{"formula": "Ge4N4OS", "sg": "Cm", "case": "(001) biaxial strain, ε_∥ = -3%, ε_⊥ = 0", "xc": "DFT (LDA)", "electron effective mass [m_0]": 0.30}
{"formula": "SrInVO4", "sg": "I4mm", "xc": "SCAN", "remark": "doubtful: a missing or small moment may come from starting with too little spin, or none", "near-Fermi-level density of states (DOS, window half-width ≈ 0.2 eV) [states/eV per atom]": 0.225}
{"formula": "Co2FeAl", "sg": "Cmmm", "xc": "SCAN", "highest spin moment of any atom [μB]": 2.887, "measured": "CoFe0.5Al0.5 (Pm-3m): ordered moment 2.68 μB (film, 10 nm, for Fe, 300 K, XMCD sum rules)"}
{"formula": "NaCl-type GaTe", "xc": "DFT (LDA)", "average volume per atom [Å^3/atom]": 24.1, "measured": "GaTe (C2/m): volume 29.94 Å³/atom (diffraction)"}